Simulation summary

DFT (r2SCAN) predicts that zirconium monotelluride (#187) (uniaxial [0001] strain of +2.4%) has a cell length a of 3.770 angstrom, a c lattice constant of 3.961 angstrom, a theoretical density of 7.452 g/cc, a mean nearest-neighbor separation of 2.943 angstrom, a shortest Te–X distance (X in the first shell) of 2.943 angstrom and a d_max from Te to its first coordination shell of 2.943 angstrom. In the lab, unstrained ZrTe (P-6m2) shows a = 3.763, c = 3.862 Å (diffraction). DFT-PBEsol gives YScGaN3 (#156) ((0001) plane strained biaxially by -0.75%) a cell length a of 3.207 angstrom, a c lattice constant of 7.716 angstrom, a theoretical density of 5.936 g/cc, a mean nearest-neighbor separation of 2.228 angstrom, a shortest Ga–X distance (X in the first shell) of 2.173 angstrom and a d_max from Ga to its first coordination shell of 2.204 angstrom. DFT-PBEsol predicts that ZrTa2C3 (P-3m1) has a cell length a of 3.186 angstrom, a c lattice constant of 7.824 angstrom, a theoretical density of 11.81 g/cc and a mean nearest-neighbor separation of 2.239 angstrom. DFT-PBEsol gives Ba2CuO2Cl (R-3m) a cell length a of 4.232 angstrom, a c lattice constant of 28.12 angstrom, a theoretical density of 4.633 g/cc and a mean nearest-neighbor separation of 2.290 angstrom. As measured, it has a = 4.264, c = 28.57 Å (X-ray diffraction). DFT (r2SCAN) predicts that cubic cesium cadmium chloride (at p = 0.5 GPa) has a cell length a of 5.236 angstrom, a theoretical density of 4.068 g/cc, a mean nearest-neighbor separation of 2.835 angstrom, a shortest Cl–X distance (X in the first shell) of 2.618 angstrom, a d_max from Cl to its first coordination shell of 2.618 angstrom and a relative volume change of -1.325 %. Experiment gives CsCdCl3 (P63/mmc) at ambient pressure a density of 3.96 g/cm³ (single crystal, measured density). Experiment gives CsCdCl3 (Pm-3m) at ambient pressure a = 5.2 Å (diffraction). PBE+D3(BJ) predicts that Janus SnSSe (#156) ((0001) plane strained biaxially by +2%) has a cell length a of 3.828 angstrom, a c lattice constant of 5.765 angstrom, a theoretical density of 5.213 g/cc, a mean nearest-neighbor separation of 2.665 angstrom, a shortest S–X distance (X in the first shell) of 2.638 angstrom and a d_max from S to its first coordination shell of 2.638 angstrom. DFT-PBEsol predicts that YCu (#221) has a cell length a of 3.425 angstrom, a theoretical density of 6.301 g/cc, a mean nearest-neighbor separation of 2.966 angstrom and a mean Cu–neighbor distance (8 nearest neighbors) of 2.966 angstrom. As measured, it has a = 3.476 Å. DFT-PBEsol gives rocksalt sodium iodide a cell length a of 6.408 angstrom, a theoretical density of 3.783 g/cc, a mean nearest-neighbor separation of 3.204 angstrom and a mean Na–neighbor distance (6 nearest neighbors) of 3.204 angstrom. Experiment gives it a = 6.47 Å (298 K) and a density of 3.67 g/cm³. DFT-PBEsol gives CdHgS2 (P3m1) (at 6 GPa) a cell length a of 4.036 angstrom, a c lattice constant of 6.571 angstrom, a theoretical density of 6.756 g/cc, a mean nearest-neighbor separation of 2.465 angstrom, a shortest S–X distance (X in the first shell) of 2.459 angstrom and a d_max from S to its first coordination shell of 2.480 angstrom. DFT-PBEsol gives zinc-blende BeSe (F-43m) (at 10 GPa) a cell length a of 4.957 angstrom, a theoretical density of 4.798 g/cc, a mean nearest-neighbor separation of 2.146 angstrom, a shortest Se–X distance (X in the first shell) of 2.146 angstrom, a d_max from Se to its first coordination shell of 2.146 angstrom and a relative volume change of -9.738 %. Experimentally, BeSe (sphalerite, F-43m) at ambient pressure has a = 5.13 Å and a density of 4.315 g/cm³. DFT-PBEsol predicts that PtCu (I41/amd) has a cell length a of 3.756 angstrom, a c lattice constant of 7.586 angstrom, a theoretical density of 16.05 g/cc and a mean nearest-neighbor separation of 2.656 angstrom. Experiment gives PtCu (hongshiite, R-3m) a density of 15.63 g/cm³. DFT (r2SCAN) gives tetragonal calcium carbide (uniaxial [110] strain of +3%) a cell length a of 3.921 angstrom, a c lattice constant of 6.394 angstrom, a theoretical density of 2.167 g/cc, a mean nearest-neighbor separation of 1.693 angstrom, a shortest C–X distance (X in the first shell) of 1.254 angstrom and a d_max from C to its first coordination shell of 1.254 angstrom. In the lab, unstrained CaC2 (CaC2 I, tI6, I4/mmm) shows a = 3.88, c = 6.37 Å. In the lab, unstrained CaC2 (I4/mmm) shows a density of 2.22 g/cm³ (specific gravity). DFT-PBEsol predicts that antifluorite Mg2Ge (Fm-3m) (at 4.5 GPa) has a cell length a of 6.209 angstrom, a theoretical density of 3.365 g/cc, a mean nearest-neighbor separation of 2.688 angstrom, a shortest Mg–X distance (X in the first shell) of 2.688 angstrom, a d_max from Mg to its first coordination shell of 2.688 angstrom and a relative volume change of -7.074 %. In the lab, Mg2Ge (Fm-3m) at ambient pressure shows a = 6.39 Å. In the lab, Mg2Ge (antifluorite, Fm-3m) at ambient pressure shows a density of 3.08 g/cm³. DFT-PBEsol gives SnSiGe2 (#115) a cell length a of 4.105 angstrom, a c lattice constant of 5.848 angstrom, a theoretical density of 4.922 g/cc and a mean nearest-neighbor separation of 2.481 angstrom. DFT-PBEsol gives GaAlP2 (#156) (at p = 2 GPa) a cell length a of 3.817 angstrom, a c lattice constant of 6.288 angstrom, a theoretical density of 3.320 g/cc, a mean nearest-neighbor separation of 2.342 angstrom, a shortest Ga–X distance (X in the first shell) of 2.342 angstrom and a d_max from Ga to its first coordination shell of 2.346 angstrom. DFT-PBEsol gives LiF (Fm-3m) a cell length a of 4.014 angstrom, a theoretical density of 2.664 g/cc, a mean nearest-neighbor separation of 2.007 angstrom, a shortest F–X distance (X in the first shell) of 2.007 angstrom and a d_max from F to its first coordination shell of 2.007 angstrom. As measured, it has a = 4.02 Å (sodium chloride structure, 298 K) and a density of 2.6 g/cm³ (rock-salt). DFT (r2SCAN) predicts that L12 Pt3Sn (Pm-3m) has a cell length a of 4.025 angstrom, a theoretical density of 17.93 g/cc, a mean nearest-neighbor separation of 2.846 angstrom, a shortest Sn–X distance (X in the first shell) of 2.846 angstrom and a d_max from Sn to its first coordination shell of 2.846 angstrom. In the lab, it shows a = 4.01 Å (L1_2, 298 K). DFT-PBEsol predicts that yuanjiangite (AuSn) (at p = 2 GPa) has a cell length a of 4.302 angstrom, a c lattice constant of 5.504 angstrom, a theoretical density of 11.88 g/cc, a mean nearest-neighbor separation of 2.796 angstrom, a shortest Sn–X distance (X in the first shell) of 2.840 angstrom and a d_max from Sn to its first coordination shell of 2.840 angstrom. Experiment gives AuSn (NiAs type, P63/mmc) at ambient pressure a = 4.314, c = 5.512 Å. Experiment gives AuSn (δ, P63/mmc) at ambient pressure a density of 11700 kg/m³. DFT-PBEsol predicts that YScAlN3 (#156) ((0001) plane strained biaxially by -2%) has a cell length a of 3.116 angstrom, a c lattice constant of 7.771 angstrom, a theoretical density of 5.155 g/cc, a mean nearest-neighbor separation of 2.185 angstrom, a shortest N–X distance (X in the first shell) of 2.112 angstrom and a d_max from N to its first coordination shell of 2.324 angstrom. DFT-PBEsol gives ScAl2N3 (P3m1) (+3% uniaxial strain along [0001]) a cell length a of 3.174 angstrom, a c lattice constant of 8.185 angstrom, a theoretical density of 3.277 g/cc, a mean nearest-neighbor separation of 1.951 angstrom, a shortest N–X distance (X in the first shell) of 1.928 angstrom and a d_max from N to its first coordination shell of 2.174 angstrom. DFT-PBEsol predicts that C11b Ti2Pd ((001) plane strained biaxially by +0.75%) has a cell length a of 3.111 angstrom, a c lattice constant of 9.696 angstrom, a theoretical density of 7.156 g/cc, a mean nearest-neighbor separation of 2.715 angstrom, a shortest Pd–X distance (X in the first shell) of 2.715 angstrom and a d_max from Pd to its first coordination shell of 2.715 angstrom. In experiments on unstrained Ti2Pd (C11b, I4/mmm), a = 3.09, c = 10.04 Å. DFT (r2SCAN) predicts that Ge2SiC (#115) ((001) plane strained biaxially by +1.5%) has a cell length a of 3.623 angstrom, a c lattice constant of 5.099 angstrom, a theoretical density of 4.598 g/cc, a mean nearest-neighbor separation of 2.166 angstrom, a shortest Ge–X distance (X in the first shell) of 2.111 angstrom and a d_max from Ge to its first coordination shell of 2.330 angstrom. DFT-PBEsol gives CaAl2Si2-type BaCd2As2 a cell length a of 4.503 angstrom, a c lattice constant of 7.606 angstrom, a theoretical density of 6.364 g/cc and a mean nearest-neighbor separation of 2.838 angstrom. Experiment gives it a = 4.492, c = 7.689 Å (powder X-ray diffraction). DFT-PBEsol gives zircon-type hafnium silicate (at p = 12 GPa) a cell length a of 6.466 angstrom, a c lattice constant of 5.896 angstrom, a theoretical density of 7.290 g/cc, a mean nearest-neighbor separation of 1.688 angstrom, a shortest Si–X distance (X in the first shell) of 1.612 angstrom and a d_max from Si to its first coordination shell of 1.612 angstrom. As measured, HfSiO4 (hafnon, I41/amd) at ambient pressure has a = 6.573, c = 5.964 Å. As measured, HfSiO4 (hafnon, zircon type, I41/amd) at ambient pressure has a density of 7 g/cm³. DFT-PBEsol gives GeSi5 (#119) a cell length a of 3.868 angstrom, a c lattice constant of 16.40 angstrom, a theoretical density of 2.883 g/cc and a mean nearest-neighbor separation of 2.362 angstrom. DFT-PBEsol gives lithium zirconium nitride (#164) (uniaxial [11-20] strain of +2%) a cell length a of 3.267 angstrom, a c lattice constant of 5.395 angstrom, a theoretical density of 4.383 g/cc, a mean nearest-neighbor separation of 2.095 angstrom, a shortest N–X distance (X in the first shell) of 2.063 angstrom and a d_max from N to its first coordination shell of 2.252 angstrom. Experimentally, unstrained Li2ZrN2 (P-3m1) has a = 3.285, c = 5.461 Å (powder diffraction). DFT-PBEsol predicts that cubic cadmium fluoride (at p = 9 GPa) has a cell length a of 5.273 angstrom, a theoretical density of 6.813 g/cc, a mean nearest-neighbor separation of 2.283 angstrom, a shortest Cd–X distance (X in the first shell) of 2.283 angstrom, a d_max from Cd to its first coordination shell of 2.283 angstrom and a relative volume change of -6.673 %. In the lab, CdF2 (CaF2 type, Fm-3m) at ambient pressure shows a = 5.41 Å. In the lab, CdF2 (Fm-3m) at ambient pressure shows a density of 6.33 g/cm³ (298 K). DFT-PBEsol predicts that 3R-copper aluminum oxide (at p = 8 GPa) has a cell length a of 2.801 angstrom, a c lattice constant of 16.81 angstrom, a theoretical density of 5.346 g/cc, a mean nearest-neighbor separation of 1.848 angstrom, a shortest Cu–X distance (X in the first shell) of 1.836 angstrom and a d_max from Cu to its first coordination shell of 1.836 angstrom. As measured, CuAlO2 (rhombohedral, R-3m) at ambient pressure has a = 2.864, c = 16.95 Å and a density of 5.104 g/cm³ (X-ray). DFT-PBEsol predicts that gamma-CuBr (F-43m) (at 2 GPa) has a cell length a of 5.527 angstrom, a theoretical density of 5.643 g/cc, a mean nearest-neighbor separation of 2.393 angstrom, a shortest Cu–X distance (X in the first shell) of 2.393 angstrom, a d_max from Cu to its first coordination shell of 2.393 angstrom and a relative volume change of -3.259 %. As measured, CuBr (F-43m) at ambient pressure has a density of 5.05 g/cm³. As measured, CuBr (zinc blende, F-43m) at ambient pressure has a = 5.69 Å (300 K, X-ray diffraction). DFT-PBEsol predicts that rock-salt SrS (Fm-3m) (at 8 GPa) has a cell length a of 5.749 angstrom, a theoretical density of 4.185 g/cc, a mean nearest-neighbor separation of 2.874 angstrom, a shortest Sr–X distance (X in the first shell) of 2.874 angstrom, a d_max from Sr to its first coordination shell of 2.874 angstrom and a relative volume change of -11.01 %. When SrS (Fm-3m) at ambient pressure is measured, the density is 3.643 g/cm³. When SrS (NaCl type, Fm-3m) at ambient pressure is measured, a = 6.008 Å. DFT-PBEsol predicts that TiMoN (I-4m2) has a cell length a of 4.202 angstrom, a c lattice constant of 7.947 angstrom, a theoretical density of 7.470 g/cc and a mean nearest-neighbor separation of 2.060 angstrom. DFT-PBEsol predicts that TiSi2C3 (#119) has a cell length a of 3.143 angstrom, a c lattice constant of 13.58 angstrom, a theoretical density of 3.467 g/cc, a mean nearest-neighbor separation of 1.914 angstrom, a shortest C–X distance (X in the first shell) of 1.890 angstrom and a d_max from C to its first coordination shell of 2.012 angstrom.